Calculated properties

HgZn2SeTe2 (space group Pm), substitutional cadmium impurity at the zinc site (site 4 of 4), with 25% cadmium
functional: HSE06 hybrid DFT
computed widest DOS gap near the Fermi level E_F: 0.892 eV
computed occupied-unoccupied gap: 0.892 eV

intermetallic Co4Ni (space group Immm), (001) face, 6.1 Å thick layer
functional: DFT (PBEsol)
average DOS within approximately ±0.2 eV of the Fermi level: 1.119 states/eV per atom
spin polarization P close to the Fermi level: -71.84 %
maximum site-projected spin moment: 1.854 μ_B

intermetallic Pd3In (space group P63/mmc), (0001) face, 11.3 Å thick layer
functional: MACE-MPA-0 (machine-learned potential)
surface energy: 1.17 J m⁻²

TaAsTe (space group Immm), (100) face, 5.4 Å thick layer
functional: r2SCAN meta-GGA
surface energy: 1.00 J m⁻²

Cr3Ir (space group Pm-3n), Pb substituting for Ir, 1 in 8
functional: r2SCAN meta-GGA
ΔE_sub: 2.90 eV

epsilon-FeSi-type nickel monosilicide, (001) face, 4.5 Å thick layer
functional: r2SCAN meta-GGA
surface energy: 1.03 J m⁻²

intermetallic La5Cu4Zn (space group P4/mmm), (110) face, 5.1 Å thick layer
functional: HSEsol
work function: 2.68 eV

periclase (magnesium oxide), substitutional silver impurity at the magnesium site, site fraction 1/16
functional: LAK
remark: doubtful: it includes the strain energy of another functional's geometry
ΔE_sub: 7.23 eV

monoclinic scandium oxyfluoride
functional: HSE06 hybrid DFT
computed E_g^dir: 6.505 eV

SrAg2GeSi (space group I4mm), (100) face, 8.7 Å thick layer
functional: DFT-LDA
work function: 4.01 eV

CsVSe2 (cesium vanadium selenide) (space group C2/c), (001) face, 8.0 Å thick layer
functional: r2SCAN meta-GGA
electron affinity χ: 3.78 eV

ordered Sn0.5Ge0.5Se0.5Te0.5 (space group Pm), 2D sheet, layer number N = 1
functional: DFT-LDA
remark: doubtful
electron affinity χ: 3.70 eV

In3PAsSb (space group P-4m2), neutral indium self-interstitial, 24-atom simulation cell, with respect to the elemental phases
functional: r2SCAN meta-GGA
remark: doubtful
E_form: 2.07 eV

HfTiRu (space group Cmcm)
functional: MS0
remark: doubtful: it includes the strain energy of another functional's geometry
enthalpy of mixing ΔH_mix from the I4/mmm end members Hf2Ru and Ti2Ru: 20.96 meV/atom

ordered Zn0.5Cd0.5Se (space group Pmn21)
functional: B1WC
computed energy band gap: 1.80 eV
lab value: Zn0.5Cd0.5Se (alloy, F-43m): band gap 2.1 eV (experimental value quoted from Adachi's 2009 compilation)

ZrTiSnS6 (zirconium titanium tin sulfide) (space group P3m1), substitutional gallium impurity at the titanium site, site fraction 1/4
functional: HSE06+D3(BJ)
ΔE_sub: 3.84 eV

CuGa2AsSe2 (space group Cmc21), (010) face, 10.3 Å thick layer
functional: SG4
valence band maximum below the vacuum level: 4.79 eV

Hf2Pd2Cu2InGa (space group P-4m2), neutral Ga vacancy, 32-atom cell
functional: r2SCAN meta-GGA
average DOS within approximately ±0.4 eV of the Fermi level: 0.402 states/eV per atom

Sc2ZrNiAu2Al3 (space group Amm2), (010) face, 12.5 Å thick layer
functional: HSE06 hybrid DFT
average DOS within approximately ±0.2 eV of the Fermi level: 0.515 states/eV per atom

intermetallic Ca4Pt3Ag (space group R-3m), neutral antisite calcium on the platinum sublattice (8-fold site), 32-atom host supercell
functional: N12
average DOS within approximately ±0.4 eV of the Fermi level: 0.413 states/eV per atom

Pt3NiO8, neutral O vacancy (next to 1 Ni and 2 Pt) in a sheet, 36-atom cell
functional: r2SCAN meta-GGA
electron affinity χ: 6.72 eV

intermetallic Zr2VFe3 (space group P63/mmc), (10-10) face, 13.0 Å thick layer
functional: r2SCAN meta-GGA
remark: doubtful
work function: 3.61 eV

ordered BaCu2Te0.25Se1.75 (space group Pm)
functional: DFT (PBEsol)
m_e*: 0.14 m0

ordered V2Mo0.5W0.5Ni (space group Cmmm)
functional: r2SCAN meta-GGA
average DOS within approximately ±0.4 eV of the Fermi level: 1.156 states/eV per atom
enthalpy of mixing ΔH_mix from the P4/mmm end members V2MoNi and V2WNi: 0.358 meV/atom